First-principles data

1. CeMoO4Cl (space group Pc): HSE06 lattice constant a 9.596 Å, lattice constant b 5.874 Å, lattice constant c 7.893 Å, cell angle β 90.06 degrees
2. B2 MgAg (space group Pm-3m): MS2 bulk modulus 73 GPa [lab value: bulk modulus 67.6 GPa (beta', single crystal, 150 K, from single-crystal elastic constants)]
3. Ca2Fe2O5 (space group Pnma): PBE lattice constant a 5.479 Å, lattice constant b 14.810 Å, lattice constant c 5.579 Å [lab value: a = 5.425, b = 14.784, c = 5.593 Å (300 K, diffraction, on the paper's own axes)]
4. neodymium orthoferrite (NdFeO3), based on the r²SCAN + U crystal structure: r2SCANh (remark: 4f levels left out) theoretical least direct gap 3.10 eV [lab value: optical gap 2.06 eV (orthorhombic)]